BiCa2InS5 (space group Cmc21), at a pressure of 6 GPa by PET-OMat-S (machine-learned potential) -> V/N 21.6 A^3/atom
tetragonal YOF (space group P4/nmm) by PBEsol+U -> V/N 13.1 A^3/atom; vs experiment: YOF (R-3m): volume = 13.10 Å³/atom (diffraction)
Mo8TaW2 (space group C2/m) by PBEsol -> V/N 15.6 A^3/atom
Ag3Al5 (space group Cm), (001)-plane biaxial strain: -2% by PET-MAD-S 1.6 (machine-learned potential) -> V/N 16.0 A^3/atom